We ran PBE on 24R-SiC (uniaxially strained by +1.5% along [112̄0]) and found that its volume is 10.6 Å³ per atom. In the lab, unstrained SiC (24-layer polytype, R3m) shows a volume of 10.37 Å³/atom (diffraction). When GeSiO₄ (Cmmm) (uniaxially strained by -1.6% along [100]) is calculated with revPBE+D3(BJ), the volume is 8.6 Å³ per atom. We ran PBE on ScVMnOs (F4̄3m) (remark: doubtful) and found that its net magnetic moment is 0.18 μB per atom. When Au₂Cu (P3̄m1) is calculated with EAM (force field), the volume is 14.9 Å³ per atom. When Y2PtPdBi2 (R3m) is calculated with PBEsol, the formation energy is -1.02 eV per atom. When MgO (P42/mnm) (-1% uniaxial strain along [001]) is calculated with SevenNet-l3i5+D3(BJ) (machine-learned potential), the energy relative to the unstrained cell is 0.437 meV/atom and the uniaxial stress, positive in tension is -1.131 GPa. We ran PBE on HgCdSeTe (Pmm2) (in the HgZnSeTe lattice) and found that its mean distance to the nearest neighbour is 2.651 Å and its mean distance from the Cd site to its 4 nearest neighbours is 2.674 Å. We ran PBE on ScBiAlInO₆ (R3) (remark: doubtful) and found that its mean electron effective mass is 1.39 electron masses. When Sr₂PbHfO₆ (Fm3̄m) is calculated with MACE-MPA-0 (machine-learned potential), the bulk modulus is 144 GPa. We ran GFN1-xTB (tight binding) on corundum-type Ti2O3 (R-3c) (-1% biaxial strain in the (10-10) plane) and found that its density of states within about 0.2 eV of the Fermi level is 1.759 states/eV per atom, its energy relative to the unstrained cell is 0.780 meV/atom and its mean in-plane stress, positive in tension is -2.183 GPa. We ran MACE-MPA-0 (machine-learned potential) on Hf₃Ti₃AuAl₂ (Amm2) and found that its lowest optical phonon at the zone centre (negative if imaginary) is 57.49 cm⁻¹. We ran PBEsol on RuNb4VN6 (P3m1) and found that its formation energy is -0.90 eV per atom. When SnSiO₄ (F4̄3m) is calculated with PBEsol, the density is 2.604 g/cm³, the mean distance to the nearest neighbour is 1.663 Å, the lattice constant a is 8.132 Å and the mean distance from the Sn site to its 4 nearest neighbours is 1.906 Å. When Nb₂O₅ (Pbam) is calculated with SevenNet-0 (machine-learned potential), the formation energy is -2.52 eV per atom. Experimentally, Nb2O5 (phase not stated) has a formation enthalpy of -1900.8 kJ/mol (298 K). We ran PBE+D3(BJ) on AuGaCl₄ (C2/m) and found that its formation energy is -0.73 eV per atom. We ran PBE+D3(BJ) on HfVS₄ (P3̄m1) (under biaxial strain of +2% in the (0001) plane, other dimensions fixed) and found that its density of states within about 0.4 eV of the Fermi level is 0.422 states/eV per atom, its spin polarisation near the Fermi level is 79.97 %, its largest spin moment on one atom is 1.157 μB and its mean in-plane stress, positive in tension is 3.145 GPa. We ran SevenNet-0 (machine-learned potential) on LaYCo4P4 (C2/m) (+2% biaxial strain in the (001) plane) and found that its volume is 15.0 Å³ per atom. We ran r2SCAN on Ta₃Ge₄Si₂ (C222) (uniaxially strained by -1% along [001]) and found that its density of states within about 0.2 eV of the Fermi level is 0.340 states/eV per atom, its energy relative to the unstrained cell is 2.192 meV/atom and its uniaxial stress, positive in tension is -4.433 GPa. When K4BeP2 (R-3m) is calculated with PBE, the lowest optical phonon at the zone centre (negative if imaginary) is 55.00 cm⁻¹. When ZrTaTe₄ (P3̄m1) (uniaxially strained by -1.5% along [112̄0]) is calculated with LDA, the volume is 25.7 Å³ per atom. When CdZn5S3Se3 (Cm) is calculated with PBEsol, the calculated band gap is 1.37 eV. We ran PET-OMat-S (machine-learned potential) on AlSb (P4/mmm) and found that its formation energy is 0.27 eV per atom. In experiments on AlSb (zincblende, F-43m), the formation enthalpy is -50.4 kJ/mol, or -0.261 eV/atom (298.15 K). When RhCu2 (P-3m1) is calculated with PET-OMat-S (machine-learned potential), the volume is 12.8 Å³ per atom. When In3GaAs4 (R3m) is calculated with MACE-MPA-0 (machine-learned potential), the lowest optical phonon at the zone centre (negative if imaginary) is 36.13 cm⁻¹.